DFT results

1. M-yttrium tantalate, point defect Mo_Ta, 12.5% Mo-doped: HISS (remark: doubtful) calculated widest DOS gap near the Fermi level EF 3.221 eV [measured: undoped YTaO4 (C2/c): optical gap = 5.0 eV (single crystal, absorption edge from Tauc plots of polarized transmittance)]